First-principles data

## ordered MgSe0.5Te0.5 in I-42d
DFT-r2SCAN results
bulk modulus B0: 44 GPa

## CuRu6Ta5 in Immm
DFT-PBEsol results
bulk modulus B0: 269 GPa

## Mo2VNb in Fm-3m
PET-MAD-S 1.6 (machine-learned potential) results
bulk modulus B0: 157 GPa

## Ru7Co in P-6m2
MACE-MPA-0 (machine-learned potential) results
bulk modulus B0: 322 GPa

## AlPdMg2 in P6_3/mmc
EAM (force field) results
bulk modulus B0: 61 GPa

## Rh8RuOs in P2/m
DFT-r2SCAN results
bulk modulus B0: 300 GPa

## Sc2GeSe in P4/mmm
DFT-PBEsol results
bulk modulus B0: 88 GPa

## Cu3Hg3AgPt in Pmmm
SevenNet-0 (machine-learned potential) results
bulk modulus B0: 106 GPa

## AlMg2NaS4 in I-42m
WC results
bulk modulus B0: 38 GPa

## ordered Hf0.875Ti0.125C in C2/m
DFT-PBEsol results
bulk modulus B0: 248 GPa

## Ga2Ge2O7 in P2_1/c
MACE-MPA-0 (machine-learned potential) results
bulk modulus B0: 97 GPa

## Y4Ge2N in I4/mmm
SevenNet-0 (machine-learned potential) results
bulk modulus B0: 88 GPa

## NbZr2CN2 in P-3m1
PET-OMat-S (machine-learned potential) results
bulk modulus B0: 247 GPa

## AuMgBa2 in P4/mmm
DFT-PBEsol results
bulk modulus B0: 25 GPa

## Cs4CuAg3O4 in Fmm2
DFT-HSE06 results
bulk modulus B0: 23 GPa

## Pb3SSeTe in P2_1/m
PET-MAD-S 1.6 (machine-learned potential) results
bulk modulus B0: 18 GPa

## ZrSnSe4 in Cmc21
rVV10 results
bulk modulus B0: 27 GPa

## NbRuPt2 in P4/mmm
DFT-HSE06 results
bulk modulus B0: 299 GPa

## WB4 in Immm
DFT-HSE06 results
bulk modulus B0: 310 GPa
experiment: WB4 (hexagonal hP10, P63/mmc): bulk modulus 262.5 GPa (single crystal, 295 K, single-crystal X-ray diffraction under pressure to 54 GPa)

## LiKSe in P4/nmm
DFT-PBEsol results
bulk modulus B0: 26 GPa

## Ag6Pd2Pt in C2/m
DFT-PBEsol results
bulk modulus B0: 151 GPa

## Pd2PtAu7Ag in Cm
EAM (force field) results
bulk modulus B0: 164 GPa

## Ir5MnV4 in P4/mmm
SevenNet-l3i5 (machine-learned potential) results
bulk modulus B0: 281 GPa

## Cu3Pt12W in P4/mmm
EAM (force field) results
bulk modulus B0: 250 GPa